Calculated properties

compound & symmetry & system & theory & remark & formation energy per atom [eV per atom] & measured \\
\hline
Ca$_{2}$WN$_{2}$ & #12 & - & PBE & - & -0.7 & - \\
TiSiO$_{4}$ & #5 & - & LAK & doubtful: it includes the strain energy of another functional's geometry & -3.1 & - \\
ordered Mg$_{2.5}$Zn$_{0.5}$Al$_{2}$N$_{4}$ & #1 & - & PBE+D3 & doubtful: it includes the strain energy of another functional's geometry & -1.0 & - \\
MnSi2 & I4/mcm & - & PBE & - & -0.2 & - \\
Rh$_{2}$CoNiTi$_{2}$Al$_{2}$ & #65 & - & PBEsol & - & -0.7 & - \\
ordered SnS$_{0.5}$Se$_{1.5}$ & #12 & - & r²SCAN+D3(BJ) & doubtful: it includes the strain energy of another functional's geometry & -0.5 & - \\
Li$_{2}$Ga & #63 & - & PET-OMAD-S (machine-learned potential) & - & -0.3 & formation enthalpy = -73.8 kJ/mol, or -0.255 eV per atom (by direct reaction calorimetry) \\
BiSb$_{3}$Se$_{3}$Te$_{3}$ & #8 & - & rev-vdW-DF2 & - & -0.2 & - \\
φ-AgIn2 & I4/mcm & - & PBE & - & 0.0 & - \\
MgCd$_{2}$Zn$_{3}$O$_{6}$ & #6 & - & MACE-MPA-0 (machine-learned potential) & - & -1.5 & - \\
Mo₂ReS₃Se₃ & Cm, monoclinic & - & r²SCAN+D3(BJ) & - & -0.7 & - \\
Si4Ge3Sn & Pm & - & PET-MAD-S 1.6 (machine-learned potential) & - & 0.1 & - \\
TaSe2 & C2/m & - & AM05 & doubtful: it includes the strain energy of another functional's geometry & -0.8 & - \\
ThP2 & Pnma & - & PET-OMat-S (machine-learned potential) & - & -1.1 & - \\
Hg5ZnSe3Te3 & Cm & - & SevenNet-l3i5 (machine-learned potential) & - & -0.2 & - \\
ordered Ta$_{0.5}$Nb$_{0.5}$C & #187 & - & PBE & doubtful: it includes the strain energy of another functional's geometry & -0.5 & - \\
orthorhombic Cu$_{2}$GeSe$_{3}$ & #44 & - & PBE & - & -0.2 & formation enthalpy = -173.9 kJ/mol (298 K, EMF) \\
ordered In$_{0.375}$Ga$_{0.625}$Se & #8 & sheet, 1L & PBE+D3(BJ) & - & -0.5 & - \\
rock-salt ZnO & Fm-3m & - & PBE+D3(BJ) & doubtful: it includes the strain energy of another functional's geometry & -1.3 & ZnO (zincite, P63mc): formation enthalpy = -348.28 kJ/mol (298 K) \\
Nb2AsP & Pc & - & PBEsol & - & -0.9 & - \\
ordered Cs$_{0.5}$Rb$_{0.5}$TlCl$_{3}$ & #216 & - & PET-OMat-S (machine-learned potential) & - & -1.5 & - \\
AlIn2P2As & Cm & - & PBEsol & - & -0.3 & - \\
HfTi4S5Se5 & P3m1 & - & SCAN & doubtful: it includes the strain energy of another functional's geometry & -1.4 & - \\
CdSnI$_{2}$Br$_{2}$ & #12 & - & PET-OMat-S (machine-learned potential) & doubtful: it includes the strain energy of another functional's geometry & -0.8 & - \\
GaBAsSb & #160 & - & LDA & - & 0.1 & - \\
ordered Hf$_{0.5}$Ti$_{0.5}$Si & #31 & - & SevenNet-l3i5 (machine-learned potential) & - & -0.8 & - \\
Ca$_{3}$BN$_{3}$ & #123 & - & SevenNet-0+D3(BJ) (machine-learned potential) & - & -1.3 & - \\
ZrTiSi4 & F222 & - & LDA & doubtful: it includes the strain energy of another functional's geometry & -0.6 & - \\
Cd3PbS2Se2 & I4/mmm & - & r2SCAN & - & -0.6 & - \\
TaW$_{3}$Ge$_{4}$Si$_{4}$ & #8 & - & LDA & doubtful: it includes the strain energy of another functional's geometry & -0.3 & - \\
Hf$_{2}$Ti$_{2}$AlN$_{3}$ & #194 & - & r2SCAN & - & -1.6 & - \\
SnSiGe & #8 & - & PBE & - & 0.1 & - \\